With r2SCAN+rVV10 with independent particles and G0W0's gap, where absorption reaches 1 per μm, we obtain for Hf2Ge2Te5Se (Cm) (gap: G0W0, wavelength: 1064, thickness: 500) (remark: 0.32 eV above the gap) a threshold energy hν for an absorption coefficient of 1 per micron of 0.98 eV.

With DFT (r2SCAN), we obtain for ScAgCs2F6 (#225) (remark: without LO-TO splitting) a highest Γ-point phonon frequency of 506 cm^-1.

Calculations on W3Sr2Rb2O12 (#5) with DFT (r2SCAN) yield a calculated VBM–CBM gap of 5.19 eV.

With DD-r2SCANH, we obtain for K2NaBP2 (P4/mbm) a calculated VBM–CBM gap of 2.21 eV.

With r2SCAN+D4, averaged at 300 K, we obtain for Hg2MoO4 (P2/c) a mean hole effective mass mh* of 0.96 m_e.

With DFT (r2SCAN), we obtain for ZrInSe2 (#164) a solar absorption efficiency of a flat surface of 59 %, a localized surface plasmon resonance quality factor −ε1/ε2 at 633 nm of 0.00, a R at 633 nm of 32 %, a luminous transmittance in daylight (10 nm film) of 40 %, a ΔR between polarizations at 633 nm of 1 points and a principal plasma energy ratio ħω_p,mid/ħω_p,max of 1.

Calculations on VPbO4 (#141) with DFT (r2SCAN) yield a magnetization M of 0.00 Bohr magnetons per atom.

Calculations on ZrSiTe (#129) with isotropic Eliashberg theory in PBEsol yield an isotropic Eliashberg Tc of 0.0 K.

Calculations on Nb4N3 (P-3m1) with a learned potential, which relaxed it where DFT didn't yield a volume from machine-learning force field relaxation without DFT refinement of 11.87 Å³/atom, a formation energy E_f from a purely MLIP-based relaxation of -1.027 eV atom⁻¹ and an E_hull (ML potential only, no DFT relaxation) of 140 meV/atom.

Calculations on SnKF3 (#161) with rev-vdW-DF2 yield a magnetization M of 0.00 Bohr magnetons per atom.

With DFT (r2SCAN), we obtain for NaHgP (P63mc) a V/N of 23.1 Å³/atom.

Calculations on SD-Li2PO2N with G0W0 with spin-orbit coupling yield a calculated VBM–CBM gap of 9.01 eV.

Calculations on RbSrCO3F (#187) with r2SCAN, of the electrons alone, at long wavelengths yield a real part of the refractive index of 1.520 and a n_max − n_min of 0.104.

Calculations on CuLi2 (#139) with DFT (r2SCAN) yield a V/N of 14.5 Å³/atom.

With r2SCAN+rVV10, we obtain for ZrTe5 (Cmcm) a width of the energy window where the principal components of Re ε differ in sign of 0.00 eV, a C* of 9, a CIE 1976 lightness (L*) of 70, an a* value of 6, a CIE 1976 colour parameter b* of 7 and a solar absorption efficiency of a flat surface of 53 %.

With r2SCAN with independent particles and HSE06's gap, where absorption reaches 1 per μm, we obtain for VCs2OF5 (#107) (gap: HSE06, wavelength: 228, thickness: 500) a threshold energy hν for an absorption coefficient of 1 per micron of 5.88 eV.

Calculations on CoWB (#62) with DFT (r2SCAN) yield a V/N of 10.1 Å³/atom. When it is measured, the volume is 10.20 Å³/atom (diffraction).

Calculations on Mo2PdO7 (#1) with an optimally tuned hybrid (PBE-based, with a spin-orbit correction) yield a calculated band gap indirectness (E_dir − Eg) from the optimally tuned hybrid of 0.14 eV.

Calculations on SrAs (#189) with r2SCAN, of the electrons alone, at long wavelengths yield a n_max − n_min of 0.711 and a real part of the refractive index of 2.712.

With DFT (r2SCAN), we obtain for WGaCs3O6 (#36) a mass density of 5.20 g/cm³, a formation energy with respect to competing phases of 24 meV/atom and a cohesive energy of the solid of 4.93 eV atom⁻¹.

Calculations on CaTlGa (P-6m2) with DFT (r2SCAN) yield a mass density of 7.07 g/cm³, a cohesive energy of the solid of 2.80 eV atom⁻¹ and a total DOS at the Fermi energy of 0.125 per eV per atom.

Calculations on Pt3AuB (P-62m) with DFT (r2SCAN) yield a V/N of 14.3 Å³/atom.

With anisotropic Eliashberg theory in PBEsol, we obtain for Nb7Zr (#166) a superconducting critical temperature Tc (anisotropic Migdal–Eliashberg) of 16.8 K.

Calculations on CaNaI3 (#161) with r2SCAN+rVV10 yield a hole effective mass in the heaviest direction of 2.79 m_e, a vertical energy spacing from the valence band edge to the next band below of 0.06 eV, a minimum energy separation to the next conduction band for states near the CBM of 0.12 eV, a minimum VB1–VB2 splitting over states near the VBM of 0.00 eV, an abs(Ec↑ − Ec↓) of 0.00 eV and an energy separation between the VBM and the opposite-spin valence band edge of 0.00 eV.

Calculations on MoCs2O2S2 (#15) with r2SCAN+rVV10 yield a V/N of 27.5 Å³/atom.

Calculations on GaBrCl (#12) with hybrid DFT (HSE06) yield a calculated min. direct gap of 4.04 eV.

With r2SCAN+rVV10, we obtain for AgSbSe2 (Fd-3m) a mass density of 6.86 g/cm³, a formation energy with respect to competing phases of 12 meV/atom and a cohesive energy of the solid of 3.06 eV atom⁻¹. In the lab, AgSbSe2 (halite, Fm-3m) shows a density of 6.6 g/cm³.

With DFT (r2SCAN), we obtain for Zr3Zn (Pm-3m) an enthalpy of formation of -0.13 eV atom⁻¹.

Calculations on HfH (#131) with DFT (r2SCAN) yield an enthalpy of formation of -0.44 eV atom⁻¹.

With r2SCAN+rVV10, we obtain for Cu2KS2 (#84) a transparency bandwidth above the lowest plasmon energy of 0.16 eV, a width of the energy window where the principal components of Re ε differ in sign of 0.57 eV, a C* of 12, a CIE 1976 lightness (L*) of 49, an a* value of 12 and a CIE 1976 colour parameter b* of 1.

With DFT (r2SCAN), we obtain for AlPdYb (#63) a magnetization M of 0.00 Bohr magnetons per atom.

Calculations on ThSi2 (#191) with anisotropic Eliashberg theory in r2SCAN yield an anisotropic Eliashberg Tc (r2SCAN) of 0.7 K. When it is measured, the superconducting temperature is 2.4 K (β).